Computed values

formula; symmetry; case; method; remark; result; measured
CdCoO2; P-4m2; uniaxial [110] strain of -1%; GGA-PBEsol; -; net magnetic moment 0.00 μB/atom; -
Cu2SSe; P3m1; biaxial ε∥ = -1%, (100) plane; GGA-PBEsol; -; volume 17.5 Å³/atom; -
Cd2PF; R-3m; at 2.5 GPa; PET-OMat-S (machine-learned potential); -; volume 16.6 Å³/atom; -
YScGa2N4; Cm; at 3 GPa; GGA-PBE; -; "longest distance from N to its first shell of neighbours 2.329 Å; change in volume -2.004 %"; -
YLuSi2O7; C2/m; -; WC; doubtful: it includes the strain energy of another functional's geometry; formation energy -3.29 eV/atom; -
NbN; Fm-3m; under an applied pressure of 4.5 GPa; PET-OMAD-S (machine-learned potential); without LO-TO splitting; highest zone-center phonon frequency 450 cm-1; -
SnGe3; P63mc; -0.5% biaxial strain in the (0001) plane; GGA-PBEsol; -; lowest optical phonon at the zone centre (negative if imaginary) 37.42 cm⁻¹; -
tetragonal GeO2; -; -; GW (G0W0@PBE); -; calculated smallest direct gap 3.289 eV; band gap 4.68 eV (rutile, 10 K, optical absorption)